DFT results

We ran PET-OMat-S (machine-learned potential) on MgTi₄Rh₅ [No. 123] and found that its volume is 15.1 A^3/atom.
We ran PET-OMat-S (machine-learned potential) on Ba₂ThAg₂Se₅ [No. 12] and found that its volume is 29.8 A^3/atom.
When TiPdZnAl [No. 216] is calculated with PBEsol, the volume is 14.6 A^3/atom.
When Rh₃In [No. 59] is calculated with PBEsol, the volume is 14.9 A^3/atom.
When SrCu2Si2 [I4/mmm] is calculated with PBEsol, the volume is 16.8 A^3/atom. As measured, SrCu2Si2 (I4/mmm) has a volume of 17.64 Å³/atom (diffraction).
When Ca3Sn5GeP6 [Cm] is calculated with r2SCAN+rVV10, the volume is 23.7 A^3/atom.
We ran r²SCAN on Ta₄CoAl [No. 124] and found that its volume is 16.4 A^3/atom.
When Y₃Ir [No. 62] is calculated with PET-OMat-S (machine-learned potential), the volume is 27.0 A^3/atom.
When ZrTiO₄ [No. 8] is calculated with r²SCAN, the volume is 13.4 A^3/atom.
When Mn₃In₂Al [No. 10] is calculated with MACE-MPA-0 (machine-learned potential), the volume is 16.2 A^3/atom.
When RhPt2In4 [C2/m] is calculated with PET-OMat-S (machine-learned potential), the volume is 21.5 A^3/atom.
When IrRhCo₂Al₄ [No. 123] is calculated with PBEsol, the volume is 12.4 A^3/atom.